- monoclinic ordered Hf₁.₅Ti₀.₅NbN₃ in C2/m, no. 12, (100) slab, slab thickness = 13.4 Å: RPBE density of states within about 0.2 eV of the Fermi level 0.348 states/eV per atom
- VF3 in R-3c: GGA-PBE (remark: doubtful) density of states within about 0.4 eV of the Fermi level 0.651 states/eV per atom, spin polarisation near the Fermi level 100 %
- orthorhombic Pt1 Ru5 in Pmmn, no. 59, (010) slab, slab thickness = 6.4 Å: GGA-PBEsol density of states within about 0.2 eV of the Fermi level 1.173 states/eV per atom
- NbSeTe in P-3m1: PBE+D3(BJ) lattice constant a 3.531 Å, lattice constant c 12.99 Å
- orthorhombic Si6 Ta2 V1 in C222, no. 21: PET-MAD-S 1.6 (machine-learned potential) energy of formation -0.4 eV per atom
- hexagonal Cl3 Co1 Cs1 in P6₃/mmc, no. 194: GGA-PBE volume 28 Å³ per atom [experiment: volume 27.09 Å³/atom (diffraction)]
- hexagonal Au2 Cu1 Sn3 in P6₃/mcm, no. 193: GGA-PBEsol density of states within about 0.4 eV of the Fermi level 0.354 states/eV per atom
- trigonal Ag1 Ga1 O2 in P3m1, no. 156, (112̄0) slab, slab thickness = 7.7 Å: GGA-PBE ionization potential 5.8 eV
- InGaS2 in Pmn21: HSE06@PBE theoretical widest gap near the Fermi level 2.139 eV, theoretical gap between filled and empty levels 2.139 eV
- orthorhombic C1 O6 Si2 in C222, no. 21: PBE+D3 (remark: doubtful: it includes the strain energy of another functional's geometry) energy of formation -2.1 eV per atom
- monoclinic Cu1 Ga1 Se1 Te1 in Cc, no. 9: GGA-PBE bulk modulus 54 GPa
- tetragonal ordered Al₀.₅Ga₀.₅As in P4/mmm, no. 123: DFT-LDA bulk modulus 86 GPa
- wakefieldite (YVO₄), (100) slab, slab thickness = 10.7 Å: PBE+U electron affinity 4.3 eV
- LiNbO3 in C2/c, (001) surface, 19.6 Å film: GGA-PBEsol surface energy 2.3 J/m²
- tetragonal Ge1 Si5 in I4̄m2, no. 119, (100) slab, hydrogen-terminated film, 5.8 Å thick: HSE06@PBE theoretical band gap 2.2 eV
- 2H-WSe₂ in P6₃/mmc, no. 194, neutral selenium-site vacancy, in the tungsten-rich limit, using a cell of 24 atoms: rev-vdW-DF2 defect formation energy 2.3 eV
- LiC6 in P6/mmm, (10-10) surface, 7.5 Å film: GGA-PBEsol density of states within about 0.2 eV of the Fermi level 0.312 states/eV per atom
- monoclinic Mo3 S6 Se2 Ti1 in Cm, no. 8, 2D sheet, layer count 1: DFT-LDA (remark: doubtful) work function 5.9 eV
- GeSi9 in Cm, neutral Si vacancy (site 7 of 9), 30-atom cell, Si-rich: GGA-PBE defect formation energy 3.5 eV
- monoclinic Ge4 Si2 Ti2 W1 in C2, no. 5: PET-OMAD-S (machine-learned potential) transverse speed of sound in a polycrystal 3.639 km/s, elastic Debye temperature 489.4 K
- alpha-LiAlO₂ in R3̄m, no. 166, (112̄0) slab, slab thickness = 8.4 Å: GGA-PBE (remark: doubtful: it includes the strain energy of another functional's geometry) surface energy 2.0 J/m²
- 3R-MoSSe, 2D sheet, 2 ML: optB86b-vdW (remark: doubtful) electron affinity 5.2 eV
- tetragonal SnP, (110) slab, slab thickness = 5.4 Å: PBEsol+D3 (remark: doubtful: it includes the strain energy of another functional's geometry) surface energy 0.7 J/m²
- trigonal Al1 In1 N1 Sb1 in P3m1, no. 156, (112̄0) slab, slab thickness = 9.7 Å: r2SCAN meta-GGA density of states within about 0.2 eV of the Fermi level 0.078 states/eV per atom